DFT results

compound, space group, functional, remark, highest optical phonon frequency at Γ [cm^-1], expt.
rubidium lead fluoride (Rb₂PbF₄), "I4/mmm, no. 139", r2SCAN+rVV10, without LO-TO splitting, 340, -
vanadium molybdenum oxide (V₂MoO₈), "Pmmn, no. 59", r²SCAN, without LO-TO splitting, 1039, -
BiI₄NaO₁₂, "P2₁2₁2, no. 18", r2SCAN+rVV10, without LO-TO splitting, 801, -
rhombohedral GeSe, R3m, r2SCAN+rVV10, without LO-TO splitting, 175, "GeSe (gamma, hexagonal layered, P63mc): highest zone-centre phonon = 269 cm⁻¹ (Raman spectroscopy)"
bismuth mercury beryllium fluoride (BiHg₂BeF₇), "Pc, no. 7", HSE06, without LO-TO splitting, 923, -
As₄BeCdSi₂, "I4̄, no. 82", r2SCAN+rVV10, without LO-TO splitting, 478, -
beta-Mg₂Si, -, HSE06, without LO-TO splitting, 282, highest zone-centre phonon = 267 cm⁻¹ (at 300 K)
sodium lithium zinc bromide (NaLiZnBr₄), "Pna2₁, no. 33", r2SCAN+rVV10, without LO-TO splitting, 348, -
Hf2N2S, Immm, r²SCAN, without LO-TO splitting, 680, -
wurtzite-kesterite Cu₂S₄SiZn, -, r2SCAN+rVV10, without LO-TO splitting, 516, -
K2PbF6, P-3m1, r²SCAN, without LO-TO splitting, 518, -
Ge₂PdPtSe₂, "P2₁, no. 4", r2SCAN+rVV10, without LO-TO splitting, 259, -
lithium neodymium titanium oxide (LiNdTi₂O₆), "Pbcm, no. 57", r²SCAN, without LO-TO splitting, 880, -
lithium tantalum nitride (LiTaN₂), "I4₁/amd, no. 141", r²SCAN, without LO-TO splitting, 629, -
potassium thallium aluminum telluride (K₂TlAlTe₄), "I4̄2m, no. 121", PBEsol, without LO-TO splitting, 286, -
cesium tungsten oxide (Cs₂WO₄), "P3̄m1, no. 164", r²SCAN, without LO-TO splitting, 946, -
TaO2Br, Cmcm, r2SCAN+rVV10, without LO-TO splitting, 853, -
barium titanium oxide (BaTiO₃), "P4bm, no. 100", r²SCAN, without LO-TO splitting, 741, "BaTiO3 (P4mm): highest zone-centre phonon = 515 cm⁻¹ (single crystal, Raman)"
delafossite AgO₂Sc, -, r²SCAN, without LO-TO splitting, 640, -
lithium beryllium hydride (Li₂BeH₄), "Pmn2₁, no. 31", r²SCAN, without LO-TO splitting, 1737, -
stibnite S₃Sb₂, "Pnma, no. 62", r2SCAN+rVV10, without LO-TO splitting, 343, -
lanthanum lutetium nitride (LaLuN₂), "R3̄m, no. 166", r2SCAN+rVV10, without LO-TO splitting, 540, -
NbCO4, Cmm2, PBE, without LO-TO splitting, 1659, -
molybdenum sulfide (MoS₂), "P6₃/mmc, no. 194", LDA, without LO-TO splitting, 475, "highest zone-centre phonon = 470 cm⁻¹ (300 K, infrared reflectivity)"
LuAgTe2, P3m1, r2SCAN+rVV10, without LO-TO splitting, 165, -
barium lead fluoride (BaPbF₄), "P4/mmm, no. 123", HSE06, without LO-TO splitting, 324, -
NaBeF3, C2/c, r2SCAN+rVV10, without LO-TO splitting, 978, -
InBAs2, I-42d, r²SCAN, without LO-TO splitting, 572, -
CsF₇Xe, "P2₁3, no. 198", r²SCAN, without LO-TO splitting, 547, -
lithium cadmium tin sulfide (Li₂CdSnS₄), "I4̄2m, no. 121", r²SCAN, without LO-TO splitting, 372, -
FrLaO2, I-42d, r²SCAN, without LO-TO splitting, 604, -
cesium tin bromide (Cs₃Sn₂Br₇), "I4/mmm, no. 139", r2SCAN+rVV10, without LO-TO splitting, 149, -